Formula & Space group & System & Method & Remark & Result & experiment \\
\hline
PbGeSi₄N₈ & Pm & - & r²SCAN & - & CBM effective mass 0.53 m₀ & - \\
Hf₃TiS₈ & Pmm2 & - & MACE-MPA-0 (machine-learned potential) & - & V/N 26 Å³ per atom & - \\
Ti₂SiTe₆ & C2/m & +2% (001) biaxial strain & PBE+D3(BJ) & - & cell parameter a 20.54 Å; length of lattice vector b 3.701 Å; lattice constant c 6.200 Å; calculated density 6.270 g/cc; mean nearest-neighbour distance 2.739 Å; shortest bond length from Ti to its first coordination sphere 2.743 Å & - \\
Sn₅Ge₇Si₄ & P3m1 & - & GGA-PBEsol & - & V/N 25 Å³ per atom & - \\
BaAl₂HfO₆ & I4̄2m & - & r²SCAN & - & V/N 11 Å³ per atom & - \\
orthorhombic barium bromide & Pnma & - & PET-OMat-S+D3(BJ) (machine-learned potential) & - & V/N 34 Å³ per atom & volume 33.90 Å³/atom (diffraction) \\
WVO4 & Cmmm & spins alternating (010) planes & GGA-PBEsol & - & density of states within about 0.4 eV of the Fermi energy 0.574 states/eV per atom; largest atomic spin magnetic moment 1.454 μ_B & - \\
CuIn₂AsS₂ & I4̄m2 & - & PET-MAD-S 1.6 (machine-learned potential) & - & elastic stiffness c44 34.86 GPa; Poisson's ratio (Hill) 0.321; longitudinal sound velocity vl (polycrystalline) 4.412 km s⁻¹; polycrystalline transverse sound velocity 2.265 km s⁻¹; Debye temperature derived from elastic moduli 263.8 K & - \\
GeSi2C2 & R3m & at 1.5 GPa & rev-vdW-DF2 & - & (V − V0)/V0 -2.468 % & - \\
CaAl₂ & P6/mmm & initially P6/mmm & GGA-PBE & - & elastic stiffness c13 29.91 GPa; elastic stiffness c33 40.96 GPa; elastic stiffness c44 43.73 GPa; Poisson's ratio (Hill) 0.178; longitudinal sound velocity vl (polycrystalline) 6.489 km s⁻¹; polycrystalline transverse sound velocity 4.061 km s⁻¹ & - \\
Sc2AlN3 & C2/m & - & GGA-PBE & without LO-TO splitting & top zone-centre optical mode 646 cm^-1 & - \\
Bi₂Mn₄O₉ & Pbam & - & PBE+U & - & V/N 14 Å³ per atom & - \\